## trigonal Sn3Se4Te2 in P-3m1
rev-vdW-DF2 results
remark: doubtful
mean density of states in a window of roughly ±0.2 eV centred on E_F: 0.328 states/eV per atom

## orthorhombic CaLaAuSi3 in Amm2
r2SCAN results
V/N: 22.0 A^3/atom

## 1T-palladium ditelluride
PET-OMAD-S (machine-learned potential) results
V/N: 23.8 A^3/atom
experiment: volume = 23.90 Å³/atom (113 K, diffraction)

## RbAgIn2Br8 in P-1, at 2 GPa
PBEsol results
CBM effective mass: 0.34 m₀